| Formula | Symmetry | Case | lab value | Theory | Remark | Result |
|---|---|---|---|---|---|---|
| Mn3Si | Pm-3n | - | Mn3Si (DO3, Fm-3m): ordered moment 0.19 μB (for Mn, A,C site) | DFT-PBEsol | - | maximum site-projected spin moment 0.531 Bohr magnetons; ν_VRH 0.315; longitudinal wave velocity of the polycrystalline aggregate 7.492 km s⁻¹; aggregate shear-wave velocity VS 3.895 km s⁻¹; θD^el 590.7 K |
| NiTaF6 | C2/m | on the lattice of PdTaF6 | - | rev-vdW-DF2 | - | maximum site-projected spin moment 1.018 Bohr magnetons |
| NiCN2 | P63/mmc | on the lattice of PbCN2 | - | PBEsol+SOC | - | maximum site-projected spin moment 1.416 Bohr magnetons; largest orbital moment magnitude on any atom 0.243 Bohr magnetons |
| Ag4Fe2Sn2Se7S | Pm | - | - | DFT-r2SCAN | - | maximum site-projected spin moment 3.384 Bohr magnetons |
| MgV2O4 | I41/amd | P = 5 GPa | MgV2O4 (I41/amd) at ambient pressure: ordered moment 0.7 μB (for V, neutron diffraction) | N12 | - | maximum site-projected spin moment 1.505 Bohr magnetons |
| GdVO4 | I41/amd | -2.4% uniaxial strain along [001], other dimensions held | - | DFT-r2SCAN | - | maximum site-projected spin moment 6.749 Bohr magnetons; strain energy per atom 8.738 meV/atom; tension-positive uniaxial stress -8.246 GPa |
| Pb2Nd2ZnW2O12 | R-3 | - | - | LDA+U+SOC | - | maximum site-projected spin moment 2.778 Bohr magnetons; largest orbital moment magnitude on any atom 4.317 Bohr magnetons |
| Na2MnF6 | P-31m | - | - | MGGAC | - | maximum site-projected spin moment 2.779 Bohr magnetons |
| Cs3RbRhO4 | Cm | - | - | DFT-HSE06 | - | maximum site-projected spin moment 1.705 Bohr magnetons |
| Rb2CuCrCl6 | P-3m1 | moments aligned ↑↑↓ | - | LDA (VWN)+U | - | maximum site-projected spin moment 2.893 Bohr magnetons; energy relative to the ferromagnetically initialized state -1.025 meV per Cr atom |
| CrV2MoO6 | R3 | - | - | DFT-HSE06 | doubtful | maximum site-projected spin moment 2.661 Bohr magnetons |
| NaBa2Fe2N3 | C2/c | - | - | DFT-PBEsol | - | maximum site-projected spin moment 1.802 Bohr magnetons |
| H4MnO2F2 | C2/m | - | - | r2SCAN+rVV10 | - | maximum site-projected spin moment 4.606 Bohr magnetons; median energy of optical excitations 14.05 eV |
| cubic SrVO3 | Pm-3m | [110] axis strained uniaxially by +1.5% | - | rSCAN | doubtful | maximum site-projected spin moment 0.998 Bohr magnetons |
| In2PbMnCl6 | R-3 | - | - | TASK | - | maximum site-projected spin moment 4.535 Bohr magnetons |
| rhombohedral BiFeO3 | - | +4.5% [1-100]/[0001] shear strain | unstrained BiFeO3 (rhombohedrally distorted perovskite, R3c): ordered moment 4.11 μB (single crystal, for Fe) | DFT-r2SCAN | - | maximum site-projected spin moment 3.953 Bohr magnetons; strain energy per atom 2.807 meV/atom; shear component of the stress tensor 1.541 GPa |
| cubic LaMnO3 | - | - | LaMnO3 (Pnma): ordered moment 3.7 μB (for Mn) | DFT-HSE06 | - | maximum site-projected spin moment 3.848 Bohr magnetons |
| MnRuCl6 | C2/m | in the unit cell of MnRuBr6 | - | r2SCAN+rVV10 | - | maximum site-projected spin moment 4.536 Bohr magnetons |
| CdMoF6 | R-3 | +1.6% biaxial strain in the (0001) plane, other dimensions held | - | PBEsol0 | - | maximum site-projected spin moment 1.291 Bohr magnetons |
| LaRh2O6 | P-31m | under biaxial strain of -1.2% in the (10-10) plane | - | DFT-HSE06 | - | maximum site-projected spin moment 0.787 Bohr magnetons |
| TiMn2Pt | P4/mmm | spins up-down-up-down | - | DFT (LDA) | - | maximum site-projected spin moment 1.736 Bohr magnetons; energy relative to the ferromagnetically initialized state 2.293 meV per Mn atom |
| Sc3Zr3MnSb2 | P-62m | - | - | vdW-DF2 | doubtful: the result may owe much to the strain of another method's geometry | maximum site-projected spin moment 0.027 Bohr magnetons |
| C6H6Cl6FeO9Ru2 | P-1 | P = 1.5 GPa | - | TASK | - | maximum site-projected spin moment 3.712 Bohr magnetons |
| cubic perovskite TlNiF3 | Pm-3m | under biaxial strain of +2% in the (110) plane | - | DFT-r2SCAN | - | maximum site-projected spin moment 1.737 Bohr magnetons; strain energy per atom 4.966 meV/atom; avg. in-plane stress (+ = tension) 2.856 GPa |
| Au2CoGeS4 | Pmn21 | ferromagnetic | - | SCAN+rVV10 | - | maximum site-projected spin moment 2.375 Bohr magnetons |
| SrBiFeSnO6 | R3 | in the unit cell of SrBiFeTiO6 | - | optB88-vdW+U | - | maximum site-projected spin moment 4.251 Bohr magnetons |
| Cu2Zn2F7 | C2/m | - | - | DFT-PBEsol | - | maximum site-projected spin moment 0.411 Bohr magnetons |
| V3PO7 | R3m | moments aligned ↑↑↓ | - | LDA+U | - | maximum site-projected spin moment 1.446 Bohr magnetons; relative energy (FM start = 0) 35.03 meV per V atom |
| Mg5MnS6 | C2/m | - | - | optB88-vdW | - | maximum site-projected spin moment 4.284 Bohr magnetons |
| EuHf3Mn4Ge4 | Pm | - | - | PBE+U | - | maximum site-projected spin moment 6.670 Bohr magnetons |
| Cs2FeBrF6 | I4/mmm | [110] axis strained uniaxially by +1.2% | - | DFT-PBEsol | - | maximum site-projected spin moment 4.048 Bohr magnetons; strain energy per atom 0.205 meV/atom; tension-positive uniaxial stress 0.475 GPa |
| TiMnO4 | P21/c | under biaxial strain of -2% in the (001) plane | - | DFT-PBEsol | - | maximum site-projected spin moment 2.243 Bohr magnetons; strain energy per atom 10.55 meV/atom; avg. in-plane stress (+ = tension) -8.767 GPa |